{"compound": "SrSn₂As₂", "space_group": "No. 166", "system": "+1.6% equibiaxial strain in (0001)", "method": "r2SCAN meta-GGA", "volume per atom [Å3/atom]": 28.5, "expt.": "unstrained SrSn2As2 (R-3m): volume 27.27 Å³/atom (diffraction)"}